[PBEsol+D3(BJ)] CdZnSnSe4 (space group I-4), +1% biaxial strain in the (001) plane: cell volume per atom = 25.4 Å3/atom
[r²SCAN] Ru3AuAl4 (space group Pmmm): cell volume per atom = 13.7 Å3/atom
[HSE06] ordered In0.4Ga0.6P0.4As0.6 (space group Imm2, orthorhombic), (001)-plane biaxial strain: -1%: cell volume per atom = 23.7 Å3/atom
[PET-OMat-S (machine-learned potential)] CsCl-type PdCu: cell volume per atom = 13.6 Å3/atom; vs experimental value: volume 13.34 Å³/atom (diffraction)
[r²SCAN] RbAsS2 (space group Cc, monoclinic): cell volume per atom = 32.3 Å3/atom
[HSE06] MgY3O (space group Pm-3m, cubic): cell volume per atom = 22.6 Å3/atom
[CHGNet 0.3.0 (machine-learned potential)] β-YAl3: cell volume per atom = 19.6 Å3/atom
[r²SCAN] NaCl-type GaSb: cell volume per atom = 23.7 Å3/atom
[r²SCAN] TiCrSn2O8 (space group Immm): cell volume per atom = 11.0 Å3/atom
[HISS] Cu2ZnSnS2Se2 (space group C2, monoclinic): cell volume per atom = 21.4 Å3/atom
[MS-B86bl] A15 Cr3Pt, P = 3 GPa: cell volume per atom = 12.2 Å3/atom; vs experimental value: Cr3Pt (Pm-3n) at ambient pressure: volume 13.03 Å³/atom (diffraction)
[PET-OMAD-S (machine-learned potential)] In3Ga2As4Bi (space group R3m): cell volume per atom = 27.7 Å3/atom